Calculated properties

Crystal  Symmetry  System  Method  Remark  Result  measured
orthorhombic tin monoxide  Cmce, no. 64  -  HSE06 hybrid DFT  -  calculated band gap 2.12 eV  SnO (P4/nmm): band gap 0.7 eV (indirect, approximate)
rhombohedral zinc orthotellurate  R3, no. 146  -1.2% (0001) biaxial strain  DFT (PBEsol)  -  volume 10.6 Å³ per atom  unstrained Zn3TeO6 (C2/c): volume 11.32 Å³/atom (293 K, diffraction)
cubic titanium carbide  -  pressurized to 2.5 GPa  PET-MAD-S 1.6 (machine-learned potential)  -  volume 10.1 Å³ per atom  TiC (Fm-3m) at ambient pressure: volume 10.13 Å³/atom (diffraction)
t-zirconia  -  +1.5% strain applied along the [001] axis  RPBE  -  calculated band gap 4.16 eV  unstrained ZrO2 (tetragonal, P42/nmc): band gap 5.8 eV
bct Sn  I4/mmm  -  rVV10  -  density of states within about 0.4 eV of the Fermi level 0.575 states/eV per atom; energy relative to the β-tin structure 19.27 meV/atom  -
monoclinic SnGe  C2/m, no. 12  +4.5% (010) biaxial strain  GFN1-xTB (tight binding)  -  energy relative to the unstrained cell 70.03 meV/atom; mean in-plane stress, positive in tension 2.679 GPa  -
bixbyite indium oxide  -  -  DFT (PBEsol)  -  volume 13.2 Å³ per atom  volume 12.94 Å³/atom (diffraction)
ZrSn3S8  -  2D slab, both in-plane lattice constants changed by -2.4%  rSCAN  -  hole mass (harmonic mean over directions) 0.366 m_e  -
monoclinic Ni4Cd3Ge3  P2/m, no. 10  -  PET-OMat-S (machine-learned potential)  -  bulk modulus 100 GPa  -
Cr2OSI2  Pmm2  at 2 GPa  r2SCAN meta-GGA  -  largest spin moment on one atom 3.091 μB  -
tetragonal Hf3Ag3Sn2  P4mm, no. 99  -  PET-OMat-S (machine-learned potential)  -  formation energy -0.16 eV per atom  -
hexagonal Mn2S3O9  P6_3/m, no. 176  -  PBE+U  -  formation energy -1.77 eV per atom  -
trigonal GaB2N2P  P3m1, no. 156  pressurized to 16 GPa  DFT (PBEsol)  -  change in volume -6.511 %  -
monoclinic Ti3TaO8  P2/m, no. 10  using the Ti3VO8 cell parameters  DFT (PBE)  -  mean distance to the nearest neighbour 1.948 Å; mean distance from the Ta site to its 6 nearest neighbours 1.992 Å  -
monoclinic B4Al4NP7  Cm, no. 8  -  DFT (PBE)  doubtful: the result may have an error that comes from the set-up or the analysis  mean distance from the B site to its first shell of neighbours 1.993 Å  -
rhombohedral K2TaNbO6  R3m, no. 160  pressurized to 6 GPa  DFT (PBEsol)  doubtful  hole mass (harmonic mean over directions) 1.419 m_e  -
orthorhombic Sn2SiGe3  Imm2, no. 44  -1% (001) biaxial strain  PET-OMat-S (machine-learned potential)  -  volume 26.9 Å³ per atom  -
chalcopyrite MgSiN2  I-42d  -  DFT-LDA  -  lowest optical phonon at the zone centre (negative if imaginary) 301.7 cm⁻¹  -
Cs2TiF6  P-3m1  -  r2SCAN meta-GGA  -  bulk modulus 27 GPa  -
LiCuTi4S8  F-43m  -2% uniaxial strain along [111]  DFT (PBEsol)  -  calculated band gap 0.00 eV  -
trigonal InAlN2  P3m1, no. 156  -  DFT (PBE)  -  calculated band gap 0.74 eV  Al0.5In0.5N (alloy, wurtzite, P63mc): optical gap 2.56 eV (film, sputtered on sapphire, degenerate n-type 10^20-10^21 cm-3, Burstein-Moss shifted)
monoclinic Sr2HfZrO6  C2/m, no. 12  -  DFT (PBE)  -  calculated band gap 3.75 eV  -
pyrophanite (manganese titanate)  R-3, no. 148  strained +2.25% in shear between [1-100] and [11-20]  PET-OMat-S (machine-learned potential)  -  energy relative to the unstrained cell 1.275 meV/atom; shear stress 1.594 GPa  -
ZrSiO4  I41/amd  -  HSE06@PBE  -  calculated smallest direct gap 7.223 eV  -
orthorhombic SnGe3O8  Immm, no. 71  -  DFT (PBEsol)  -  mean electron effective mass 0.21 electron masses  -
CsCl-type TlI  Pm-3m  -  DFT (PBEsol)  doubtful  hole mass (harmonic mean over directions) 0.509 m_e  -
In2AlSbAs2  I-4m2  -  DFT (PBE)  -  volume 29.5 Å³ per atom  -
rhombohedral Hg5SSe4  R3m, no. 160  +2% strain applied along the [0001] axis  DFT (PBEsol)  -  volume 28.5 Å³ per atom  -
W4VN5  I4/m  on the lattice of Nb4VN5  DFT (PBEsol)  -  net magnetic moment 0.21 μB per atom  -
trigonal TaNbCo4  P-3m1, no. 164  -1% (0001) biaxial strain  DFT (PBE)  -  calculated band gap 0.00 eV  -
orthorhombic GaB3N2P2  Pmm2, no. 25  -  rev-vdW-DF2  -  volume 13.9 Å³ per atom  -
HfZr2SnS8  Cm  -  LAK  -  calculated band gap 1.25 eV  -